First-principles data

In4NSb3 (R3m) by r2SCAN (remark: without LO-TO splitting) => highest optical phonon frequency at Γ 503 cm⁻¹
hexagonal EuSi₂ (europium disilicide) (P6/mmm) by HSE06 (remark: not the ground state; doubtful: it relaxed to a cell whose proportions differ from the given one's by over 8%) => computed bandgap 0.00 eV
orthorhombic Cu₂SiS₃ (Imm2), on the lattice of Cu2GeS3 by r2SCAN => computed direct band gap 0.283 eV; vs expt.: unstrained Cu2SiS3 (Cc): band gap = 2.56 eV (powder)
monoclinic In₂BiSbSe₄ (P2/m) by LDA => incompressibility 49 GPa
hexagonal LiIrTe₂ (P6₃/mmc) by r2SCAN => effective mass of electrons 0.48 m₀
tetragonal MgHg₂ZnTe₄ (P4̄m2) by HISS+SOC => effective mass of electrons 0.09 m₀
rhombohedral PbRuF₆ (R3̄) by PBEsol (remark: without LO-TO splitting) => highest optical phonon frequency at Γ 586 cm⁻¹
orthorhombic Zn₂SnO₄ (zinc orthostannate) (Cmmm) by CAM-B3LYP => computed bandgap 5.62 eV
tetragonal AuAlTe₂ (I4̄2d) by SOGGA (remark: without LO-TO splitting) => highest optical phonon frequency at Γ 312 cm⁻¹
Pt2Pd2Te6SeS (Cm) by r²SCAN+D3(BJ) => average distance from Se to its 3 nearest neighbors 2.614 Å, average distance from S to its 3 nearest neighbors 2.531 Å
trigonal MgLaCuP₂ (P3m1) by WC => harmonic mean of the directional hole effective masses 0.390 m₀
Sc3N2 (C2/m) by PBEsol => mean density of states in a window of roughly ±0.4 eV centred on EF 0.362 states/eV per atom
tetragonal Sr₂MnSnO₆ (I4/m) by r2SCAN => volume per atom 12.1 Å³/atom
monoclinic BeMn₄Se₂Te₃ (Cm) by r2SCAN (remark: not the ground state) => enthalpy of formation -0.65 eV atom⁻¹
tetragonal ordered Cd₀.₇₅Mg₀.₂₅Te (P4̄m2) by HSE06@PBE => computed direct band gap 1.853 eV
trigonal Zr₃S₄Te₂ (P3m1) by LDA (remark: doubtful: it includes the strain energy of another functional's geometry) => enthalpy of formation -1.40 eV atom⁻¹
K2GeBr4 (C2/m), +1% biaxial strain in the (001) plane, other dimensions held by B3PW91 => computed direct band gap 3.771 eV
tetragonal Ba₄SbBiO (I4mm) by PBEsol => computed direct band gap 0.517 eV
monoclinic Cu₂ZnGeTe₃S (Cm) by r2SCAN => volume per atom 24.8 Å³/atom
orthorhombic Pb₃Ge₃Si₂ (Pmm2) by PET-OMat-S (machine-learned potential) (remark: without LO-TO splitting) => highest optical phonon frequency at Γ 333 cm⁻¹
monoclinic CsKLi₂ZrSe₄ (P2), -2% uniaxial strain along [100] by HSE06 => computed bandgap 3.36 eV
half-Heusler MgPtSn by HSE12 => elastic stiffness c44 35.48 GPa, Poisson's ratio νH in the Hill approximation 0.348, polycrystalline longitudinal sound velocity 4.053 km/s, transverse acoustic velocity vT in polycrystalline form 1.954 km/s, θD^el 238.1 K
trigonal Co₂In₃ (P3̄m1) by PET-OMat-S (machine-learned potential) => incompressibility 97 GPa
rhombohedral RbBiSeTe (R3m) by AFQMC => cohesive energy (E_coh) 2.896 eV atom⁻¹
monoclinic Cs₂NaInBr₄ (P2/m) by PBEsol => incompressibility 16 GPa
cubic La₂InSi (Fm3̄m) by SevenNet-0 (machine-learned potential) => lowest zone-center optical phonon frequency (negative if imaginary) 66.39 cm⁻¹
cubic NiCu (Pm3̄m) by r²SCAN+SOC => computed bandgap 0.00 eV
monoclinic Y₂ZnSnN₄ (Pm) by MACE-MPA-0+D3(BJ) (machine-learned potential) => VRH shear modulus G 26.62 GPa, Hill Young's modulus EH 72.24 GPa, Poisson's ratio νH in the Hill approximation 0.357, polycrystalline longitudinal sound velocity 4.664 km/s, transverse acoustic velocity vT in polycrystalline form 2.199 km/s, θD^el 293.9 K
tetragonal ordered BeS₀.₅Se₀.₅ (P4̄m2), at 4.5 GPa by r2SCAN => computed direct band gap 3.110 eV
Cd4Hg4S7Se (P3m1) by PBEsol => volume per atom 25.5 Å³/atom
orthorhombic MgCdZn₃Se₅ (Imm2) by r2SCAN => volume per atom 24.6 Å³/atom
rhombohedral In₇P₄Sb₃ (R3m) by r2SCAN => lowest zone-center optical phonon frequency (negative if imaginary) 23.44 cm⁻¹